DFT results

Calculations on BaMgHfZrO6 [Pmmm] with PBEsol yield a calculated smallest direct gap of 2.058 eV.
Calculations on wurtzite gallium antimonide (at 4 GPa) with PBEsol yield an average volume per atom of 27 Å³/atom.
Calculations on LaMn$_{2}$Si$_{2}$ [I4/mmm, no. 139] with PBEsol yield an average volume per atom of 17 Å³/atom. In the lab, it shows a volume of 18.03 Å³/atom (diffraction).
Calculations on Pb$_{3}$SnO [Pm$\bar{3}$m, no. 221] with PBEsol yield a density ρ of 10.05 g cm⁻³, a ⟨d$_{NN}$⟩ of 2.707 Å, a lattice constant a of 4.999 Å and an average distance from the Pb site to its 2 nearest neighbors of 2.500 Å.
Calculations on TaWMoN$_{3}$ [R3, no. 146] (+1.5% biaxial strain in the (0001) plane, other dimensions held) with PET-MAD-S 1.6 (machine-learned potential) yield a strain energy per atom of 9.240 meV/atom and an average in-plane normal stress (+ tensile, − compressive) of 9.300 GPa.
Calculations on cubic palladium diselenide with PBE+rVV10L yield a D(E) averaged from about 0.4 eV below to about 0.4 eV above E$_{F}$ of 0.579 states/eV per atom.
Calculations on Cs$_{2}$NaCoF$_{6}$ [R$\bar{3}$m, no. 166] (+0.5% biaxial strain in the (0001) plane) with PBE yield a net spin moment of 0.2 μB/atom.
Calculations on B20 chromium monosilicide (+0.5% uniaxial strain along [111]) with CHGNet 0.3.0 (machine-learned potential) yield a strain energy per atom of 0.059 meV/atom and a longitudinal stress in uniaxial tension (+) or compression (−) of 0.359 GPa.
With revPBE, we obtain for a 2D sheet of VS$_{2}$ (vanadium disulfide) (+0.75% uniaxial strain in its plane, at right angles to a shortest lattice vector) a D(E) averaged from about 0.2 eV below to about 0.2 eV above E$_{F}$ of 0.835 states/eV per atom, a strain energy per atom of 0.474 meV/atom and a 2D uniaxial stress σ (positive in tension) of 0.621 N/m.
With PBE, we obtain for α-cristobalite silicon dioxide [P4$_{1}$2$_{1}$2, no. 92] (-1% uniaxial strain along [110]) a strain energy per atom of 0.456 meV/atom and a longitudinal stress in uniaxial tension (+) or compression (−) of -0.568 GPa.
With PBEsol+D3(BJ), we obtain for La$_{4}$O$_{3}$S$_{3}$ [P2/m, no. 10] a hole effective mass m$_{h}$* harmonically averaged over directions of 0.579 m₀.
With GFN1-xTB (tight binding), we obtain for SnSi$_{5}$Ge$_{6}$ [C2, no. 5] (+3% uniaxial strain along [010]) a hole effective mass m$_{h}$* harmonically averaged over directions of 0.164 m₀, a strain energy per atom of 4.884 meV/atom and a longitudinal stress in uniaxial tension (+) or compression (−) of 2.264 GPa.
With SevenNet-l3i5 (machine-learned potential), we obtain for Mg$_{2}$Bi [P$\bar{6}$m2, no. 187] (remark: doubtful: it relaxed to a cell whose proportions differ from the given one's by over 8%) a lowest zone-centre optic mode frequency (negative when imaginary) of -49.71 1/cm.
Calculations on FePt$_{2}$Ni [P4/mmm, no. 123] (-1% uniaxial strain along [001]) with PBEsol yield an average volume per atom of 13 Å³/atom.
Calculations on BaCrSb$_{2}$ [I4/mmm, no. 139] with PBE yield a D(E) averaged from about 0.2 eV below to about 0.2 eV above E$_{F}$ of 0.730 states/eV per atom and a largest on-site spin moment of 3.867 μ_B.
With LDA, we obtain for Ni$_{2}$Si (dinickel silicide) [Fm$\bar{3}$m, no. 225] an average volume per atom of 12 Å³/atom. In experiments on Ni2Si (P63/mmc), the volume is 10.51 Å³/atom (diffraction).